First-principles data

At the GGA-PBEsol level, NiFe3Si4 in #146 shows a largest atom-resolved magnetic moment of 0.63 Bohr magnetons, a saturation magnetic polarisation Js of 0.27 T, a modulus of the electron spin polarization P(EF) of 59 % and an E(lowest non-FM order) − E(FM) of 23 meV per magnetic atom.
According to r²SCAN+U, MnTe2O5 in Pbcn has a largest atom-resolved magnetic moment of 4.25 Bohr magnetons, a saturation magnetic polarisation Js of 0.00 T and an E(lowest non-FM order) − E(FM) of -2 meV per magnetic atom.
At the r²SCAN level, FeGe in #123 shows a largest atom-resolved magnetic moment of 1.93 Bohr magnetons, a saturation magnetic polarisation Js of 0.00 T and a modulus of the electron spin polarization P(EF) of 0.00 %. Experimentally, FeGe (B20, P213) has a saturation moment per atom of 0.5 μB (bulk, field-saturated helimagnet). Experimentally, FeGe (B35-type hexagonal kagome (CoSn type), P6/mmm) has an ordered moment of 1.5 μB (single crystal, for Fe, neutron scattering).
According to r²SCAN+U, Ta2Ni2Mg2O9 in #158 has a largest atom-resolved magnetic moment of 1.70 Bohr magnetons, a saturation magnetic polarisation Js of 0.00 T and an E(lowest non-FM order) − E(FM) of -5 meV per magnetic atom.
According to r²SCAN, Ta2Ag2O7 in #227 (remark: the magnetic order is undecided) has a largest atom-resolved magnetic moment of 0.74 Bohr magnetons, a saturation magnetic polarisation Js of 0.16 T, a modulus of the electron spin polarization P(EF) of 54 % and an E(lowest non-FM order) − E(FM) of 0.0 meV per magnetic atom.
At the r²SCAN+U level, PtNiBa2O6 in #166 (remark: the magnetic order is undecided) shows a largest atom-resolved magnetic moment of 1.61 Bohr magnetons, a saturation magnetic polarisation Js of 0.18 T, a modulus of the electron spin polarization P(EF) of 35 % and an E(lowest non-FM order) − E(FM) of -20 meV per magnetic atom.
At the r²SCAN+rVV10 level, HfNiF7 in #13 shows a largest atom-resolved magnetic moment of 2.14 Bohr magnetons, a saturation magnetic polarisation Js of 0.00 T and an E(lowest non-FM order) − E(FM) of -40 meV per magnetic atom.
According to r²SCAN+U, Ti6CCl14 in #64 has a largest atom-resolved magnetic moment of 0.68 Bohr magnetons, a saturation magnetic polarisation Js of 0.00 T and an E(lowest non-FM order) − E(FM) of -44 meV per magnetic atom.
According to SCAN, Ru2Nb3O10 in P42/mnm (remark: the magnetic order is undecided) has a largest atom-resolved magnetic moment of 0.31 Bohr magnetons, a saturation magnetic polarisation Js of 0.07 T, a modulus of the electron spin polarization P(EF) of 100 % and an E(lowest non-FM order) − E(FM) of 3 meV per magnetic atom.
At the r²SCAN+rVV10 level, Ag3Br4 in R-3m (remark: the magnetic order is undecided) shows a largest atom-resolved magnetic moment of 0.13 Bohr magnetons, a saturation magnetic polarisation Js of 0.05 T, a modulus of the electron spin polarization P(EF) of 37 % and an E(lowest non-FM order) − E(FM) of 1 meV per magnetic atom.
According to r²SCAN, Al23Ge6MoO48 in Pm (remark: the magnetic order is undecided) has a largest atom-resolved magnetic moment of 1.59 Bohr magnetons, a saturation magnetic polarisation Js of 0.04 T and an E(lowest non-FM order) − E(FM) of 0.0 meV per magnetic atom.
According to r²SCAN, Co3Re25B12 in #6 has a largest atom-resolved magnetic moment of 1.26 Bohr magnetons, a saturation magnetic polarisation Js of 0.00 T, a modulus of the electron spin polarization P(EF) of 0.00 % and an E(lowest non-FM order) − E(FM) of -7 meV per magnetic atom.
According to HSE06, FeGaO3 in C2/m has a largest atom-resolved magnetic moment of 4.02 Bohr magnetons, a saturation magnetic polarisation Js of 0.00 T and an E(lowest non-FM order) − E(FM) of -21 meV per magnetic atom. When FeGaO3 (Pna21) is measured, the ordered moment is 4.5 μB (for Fe, Fe2 site). When FeGaO3 (orthorhombic Pc2_1n, Pna21) is measured, the saturation moment per atom is 0.09 μB (ceramic, 5 K, vibrating sample magnetometry).
At the r²SCAN+rVV10 level, Na2KTe in #160 (remark: the magnetic order is undecided) shows a largest atom-resolved magnetic moment of 0.09 Bohr magnetons, a saturation magnetic polarisation Js of 0.06 T and a modulus of the electron spin polarization P(EF) of 54 %.
According to r²SCAN+U, Zn2Fe7O12 in I41/amd has a largest atom-resolved magnetic moment of 4.02 Bohr magnetons, a saturation magnetic polarisation Js of 1.33 T and an E(lowest non-FM order) − E(FM) of -45 meV per magnetic atom.
At the r²SCAN level, TiMnIr2 in Fm-3m shows a largest atom-resolved magnetic moment of 3.94 Bohr magnetons, a saturation magnetic polarisation Js of 0.99 T, a modulus of the electron spin polarization P(EF) of 19 % and an E(lowest non-FM order) − E(FM) of 63 meV per magnetic atom.